DFT results

Ta5MoN6 (Imm2) by GGA-PBEsol => incompressibility 332 GPa
trigonal Pt$_{2}$Sn$_{3}$S$_{8}$Se$_{2}$ (P3m1, #156) by PET-OMat-S+D3(BJ) (machine-learned potential) => average volume per atom 21 Å³ per atom
rhombohedral PdSrH$_{2}$ (R$\bar{3}$m, #166) by BEEF-vdW => Debye characteristic temperature from elastic data 207.0 K
trigonal Au$_{9}$Nb$_{2}$Hf (P$\bar{3}$m1, #164) by MACE-MPA-0 (machine-learned potential) => incompressibility 148 GPa
cubic AlKCs$_{2}$H$_{6}$ (Fm$\bar{3}$m, #225) by DD-RSH-CAM => calculated minimum direct band gap 5.468 eV
tetragonal V$_{2}$InLuO$_{8}$ (I$\bar{4}$, #82) by GGA-PBEsol => incompressibility 161 GPa
cubic Pd$_{4}$In$_{3}$Ca (Im$\bar{3}$m, #229) by GGA-PBEsol (remark: doubtful) => mixing enthalpy with respect to Pm$\bar{3}$m CaPd and Pm$\bar{3}$m InPd -36.30 meV/atom
monoclinic Sb$_{2}$O$_{5}$ (C2/c, #15) by r²SCAN => length of lattice vector a 12.70 angstrom, cell length b 4.807 angstrom, c-axis length 5.447 angstrom, density 6.655 g/cm3, mean distance to the closest neighbouring atom 1.944 angstrom, conventional unit-cell parameter β 103.7 deg [observed: a = 12.65, b = 4.78, c = 5.42 Å (powder, X-ray diffraction, on the paper's own axes), density = 6.7 g/cm³]
trigonal AlIn$_{3}$N$_{3}$Sb (P3m1, #156) by GGA-PBEsol => average volume per atom 18 Å³ per atom
orthorhombic CaO$_{2}$ (Pna2$_{1}$, #33) by PET-MAD-S 1.6 (machine-learned potential) => isotropic average of the lattice thermal conductivity tensor at 300 K 7.533 W/mK, mean κ$_{lat}$ of the monoisotopic crystal at T = 300 K 7.590 W/mK
hexagonal NiBaAs (P$\bar{6}$m2, #187) by r²SCAN => density 6.271 g/cm3, mean distance to the closest neighbouring atom 2.724 angstrom, length of lattice vector a 4.131 angstrom, c-axis length 4.854 angstrom, mean distance between the nickel site and the 3 closest atoms 2.385 angstrom
L12 Cu$_{3}$Ag, using the PdCu$_{3}$ cell parameters by GGA-PBEsol (remark: doubtful) => average band velocity magnitude at E$_{F}$ 8.905 10⁵ m/s
cubic PtPdCa$_{2}$ (Fm$\bar{3}$m, #225) by DFT-LDA => formation energy per atom -0.8 eV/atom
HfZr2Cu (P4/mmm), +0.8% biaxial strain in the (001) plane by GGA-PBEsol => density of states N(E) averaged over approximately E$_{F}$ ± 0.2 eV 0.850 states/eV per atom, average band velocity magnitude at E$_{F}$ 2.947 10⁵ m/s, energy difference ΔE with respect to the unstrained lattice 1.126 meV/atom, mean biaxial stress (tension positive) 1.051 GPa
rhombohedral CrV$_{3}$Ta$_{2}$ (R$\bar{3}$m, #166) by r²SCAN (remark: without LO-TO splitting) => highest-frequency Γ mode without LO–TO splitting 395 1/cm
2H-AuAlO2 (P63/mmc), on the lattice of InAlO2 by r²SCAN => calculated minimum direct band gap 1.874 eV
NaGaSnO4 (I-4) by GGA-PBEsol => calculated minimum direct band gap 2.359 eV
tetragonal ZnHf$_{2}$La (P4/mmm, #123) by GGA-PBEsol => density of states N(E) averaged over approximately E$_{F}$ ± 0.2 eV 0.639 states/eV per atom, average band velocity magnitude at E$_{F}$ 3.398 10⁵ m/s, polycrystalline shear modulus in the Voigt-Reuss-Hill approximation 39.70 GPa, Hill-averaged Young's modulus 102.1 GPa, second-order elastic constant C$_{11}$ 132.9 GPa, second-order elastic constant C$_{12}$ 34.74 GPa
orthorhombic SnRh$_{5}$ (Cmmm, #65) by r²SCAN (remark: without LO-TO splitting) => highest-frequency Γ mode without LO–TO splitting 223 1/cm
orthorhombic SnAuSb$_{2}$ (Cmmm, #65), at 1 GPa by HSE => density of states N(E) averaged over approximately E$_{F}$ ± 0.2 eV 0.407 states/eV per atom, average band velocity magnitude at E$_{F}$ 9.977 10⁵ m/s
CdSn3 (I4/mmm) by r²SCAN (remark: doubtful) => density of states N(E) averaged over approximately E$_{F}$ ± 0.2 eV 0.532 states/eV per atom, average band velocity magnitude at E$_{F}$ 10.61 10⁵ m/s
orthorhombic WP$_{2}$, +6.75% shear deformation between [010] and [100] by r2SCAN-L => density of states N(E) averaged over approximately E$_{F}$ ± 0.2 eV 0.179 states/eV per atom
hexagonal ordered Ba$_{0.5}$Ca$_{0.5}$S (P6$_{3}$/mmc, #194) by MACE-MPA-0+D3(BJ) (machine-learned potential) (remark: without LO-TO splitting) => highest-frequency Γ mode without LO–TO splitting 289 1/cm
monoclinic In$_{2}$ZnAu$_{2}$Se$_{4}$S (Cm, #8) by GGA-PBEsol => average volume per atom 25 Å³ per atom